DFT results

compound & space group & case & observed & theory & atomic volume [A^3/atom] \\
\hline
FrK2F3 & P-3m1 & +1.2% uniaxial strain along [0001] & - & PBEsol & 21.8 \\
BeCd$_3$S$_2$Se$_2$ & #160 & (10$\bar{1}$0) biaxial strain, ε = +0.5% & - & PET-MAD-S 1.6 (machine-learned potential) & 24.2 \\
Cu$_3$Ti & #225 & - & - & r2SCAN & 12.7 \\
Si$_2$Sn & #141 & (001) biaxial strain, ε = -2.25% & - & GFN1-xTB (tight binding) & 24.5 \\
BaMgAu2Al2 & P-3m1 & - & - & MACE-MPA-0 (machine-learned potential) & 23.3 \\
IrY & #194 & - & IrY (Pm-3m): volume 19.65 Å³/atom (diffraction) & PBEsol+U & 22.3 \\
Lu2Mn3NiGe4 & C222 & - & - & PBEsol & 15.5 \\
Ti2Si3 & Fdd2 & - & - & PBEsol & 13.9 \\